PBEsol run on Ti-Cu compound TiCu5 (space group Cmmm) finished: Debye temperature Θ_D from the average sound velocity = 365.0 K
HSE06 run on indium gallium aluminum antimonide InGaAl3Sb5 (space group Imm2) finished: E_form = -0.3 eV/atom
HSE06 run on Rh-Cu compound Rh3Cu (space group P4/mmm) (remark: doubtful: it includes the strain energy of another functional's geometry) finished: E_form = 0.0 eV/atom
r2SCAN run on MgZn3Si4As8 (space group P1) finished: volume = 22 Å³ per atom
r2SCAN run on Cd-Rh-Ni-Tl compound CdRhNiTl (space group F-43m) (remark: without LO-TO splitting) finished: highest-frequency Γ mode without LO–TO splitting = 173 1/cm
PBEsol run on calcium cobalt aluminum silicide CaCoAlSi2 (space group I-4m2) finished: incompressibility = 107 GPa
PBEsol run on In-La-Cu-Ga compound InLaCuGa2 (space group I-4m2) finished: N(E) within ~0.2 eV of E_F = 0.268 states/eV per atom, VRH shear modulus G = 49.36 GPa, aggregate Young's modulus Y (VRH) = 123.7 GPa, single-crystal elastic constant C11 = 137.7 GPa, single-crystal elastic constant C12 = 45.82 GPa, single-crystal elastic constant C13 = 60.56 GPa
HSE12s run on SrSiNb2O8 (space group C2/m) finished: volume = 14 Å³ per atom
r2SCAN run on Sc-Ag-Ga-Sn compound ScAgGaSn (space group Pmmm) finished: resistivity ρ at 300 K = 15 μΩ cm
r²SCAN+D3(BJ) run on Ga4TeS3 (space group P3m1), (0001)-plane biaxial strain: -2.25%, cell clamped out of plane finished: total energy per atom referenced to zero strain = 10.74 meV atom⁻¹, average in-plane normal stress (+ tensile, − compressive) = -3.403 GPa
r2SCAN run on AgCuHgSiS4 (space group I-4) (remark: without LO-TO splitting) finished: highest-frequency Γ mode without LO–TO splitting = 496 1/cm
rVV10 run on indium sulfide InS (space group R-3m) finished: volume = 27 Å³ per atom [experiment: InS (Pnnm): volume = 23.29 Å³/atom (diffraction)]
r2SCAN run on magnesium zinc oxide MgZnO2 (space group P63mc), under 3 GPa pressure finished: Tr(κ_L)/3 at 300 K = 39.08 W/mK, 300 K lattice thermal conductivity (LTC) transverse to the c axis = 45.56 W/mK, phonon thermal conductivity along the c-axis at 300 K = 26.09 W/mK, mean κ_lat of the monoisotopic crystal at T = 300 K = 42.82 W/mK
PBEsol+SOC run on Hf-Pd-In compound HfPdIn2 (space group P4/mmm) finished: E_form = -0.4 eV/atom
r2SCAN run on yttrium niobium selenide YNbSe4 (space group C2/c), (010)-plane biaxial strain: +2%, cell clamped out of plane finished: computed energy gap = 0.2 eV
r2SCAN run on magnesium cadmium zinc oxide Mg4CdZnO6 (space group P-3m1), uniaxial strain ∥ [0001]: -0.8% finished: 300 K lattice thermal conductivity (LTC) transverse to the c axis = 11.95 W/mK
HSE06 run on NbPd2 (space group Immm), -1% biaxial strain in the (100) plane (remark: without LO-TO splitting) finished: highest-frequency Γ mode without LO–TO splitting = 208 1/cm
r2SCAN run on magnesium vanadium sulfide MgV2S6 (space group C2/m) finished: computed E_g (direct) = 0.984 eV
MACE-MPA-0 (machine-learned potential) run on manganese aluminum fluoride MnAlF5 (space group Immm) finished: volume = 13 Å³ per atom [experiment: MnAlF5 (Cmcm): volume = 12.03 Å³/atom (diffraction)]
PET-OMat-S (machine-learned potential) run on Sn2Ge2STe3 (space group R3m), biaxially strained by +3% in the (0001) plane finished: total energy per atom referenced to zero strain = 8.976 meV atom⁻¹, average in-plane normal stress (+ tensile, − compressive) = 1.642 GPa
SCAN+rVV10 run on Cd4ZnSTe4 (space group R3m) finished: electron effective mass m* = 0.09 m_0
HLE17 run on CsRbCaBr4 (space group I4mm) finished: computed E_g (direct) = 5.332 eV
HSE06 run on magnesium gallium titanium oxide MgGa2TiO6 (space group R3) finished: E_form = -2.5 eV/atom
PBEsol run on SrNbSbO6 (space group P312) finished: E_form = -2.4 eV/atom
r²SCAN+rVV10 run on Ni-Au compound Ni5Au (space group P4/mmm) finished: magnetic moment = 0.6 Bohr magnetons per atom
LDA run on Y-Sc-Au-Ag compound YScAuAg (space group F-43m) finished: E_form = -0.6 eV/atom
OFR2 run on Sn6PbSi3 (space group R3m) finished: N(E) within ~0.2 eV of E_F = 0.152 states/eV per atom
vdW-DF2 run on yttrium ruthenium silicide YRuSi (space group P-6m2) finished: volume = 21 Å³ per atom
r2SCAN run on NaNO2 (space group C2) (remark: doubtful: it relaxed to a cell whose proportions differ from the given one's by over 8%) finished: volume = 13 Å³ per atom [experiment: NaNO2 (Imm2): volume = 13.92 Å³/atom (diffraction)]
r2SCAN run on HfTiVN3 (space group P3m1), +1.6% biaxial strain in the (0001) plane, other dimensions held finished: N(E) within ~0.2 eV of E_F = 0.515 states/eV per atom, total energy per atom referenced to zero strain = 9.314 meV atom⁻¹, average in-plane normal stress (+ tensile, − compressive) = 8.947 GPa
WC run on magnesium lutetium niobium oxide Mg2LuNbO6 (space group R3) (remark: doubtful: it includes the strain energy of another functional's geometry) finished: E_form = -3.1 eV/atom
HSE06 run on sodium lithium copper sulfide NaLi3Cu4S4 (space group C2/m) finished: volume = 16 Å³ per atom